DFT results

r2SCAN meta-GGA run on ordered Mg0.25Zn0.75O (010) (space group Cm), 6.5 Å thick layer finished: E_vac − E_VBM = 6.00 eV
HSE06@PBE run on zinc tin trioxide (ZnSnO3) (space group C2/m), (100) slab, 19.0 Å thick layer finished: E_vac − E_VBM = 7.62 eV
rev-vdW-DF2 run on 3R-gallium monoselenide, isolated sheet, 2 monolayers finished: E_vac − E_VBM = 5.67 eV [experimental value: GaSe (phase not stated): ionisation energy = 5.4 eV]
HSE06@PBE run on Ga6Se3Te2S, isolated sheet (remark: doubtful) finished: E_vac − E_VBM = 5.98 eV
DFT (PBE) run on BaSrCuO2Br (11-20) (space group R3m), 6.1 Å thick layer finished: E_vac − E_VBM = 3.06 eV
HSE06@PBE run on ordered GaTe0.75Se0.25, isolated sheet (remark: doubtful) finished: E_vac − E_VBM = 5.78 eV
DFT (PBE) run on ordered Rb0.5Li0.5F (001) (space group C2/c), 7.7 Å thick layer finished: E_vac − E_VBM = 5.73 eV
rev-vdW-DF2 run on InAlSeTe (space group P3m1), isolated sheet, 2 monolayers (remark: doubtful) finished: E_vac − E_VBM = 4.78 eV
DFT (PBEsol) run on Ga3P2Sb (010) (space group Imm2), 18.2 Å thick layer finished: E_vac − E_VBM = 4.58 eV
DFT-LDA run on ordered Hf0.5Zr0.5O2 (010) (space group Pc), 15.7 Å thick layer finished: E_vac − E_VBM = 7.61 eV
HSE06@PBE run on tungsten(IV) sulfide (WS2) (space group P63/mmc), isolated sheet, 2 monolayers finished: E_vac − E_VBM = 5.48 eV [experimental value: WS2 (R3m): ionisation energy = 5.74 eV (film, 1 layer)]
r²SCAN+D3(BJ) run on InGaAlAs3 (010) (space group Imm2), 4.2 Å thick layer finished: E_vac − E_VBM = 5.42 eV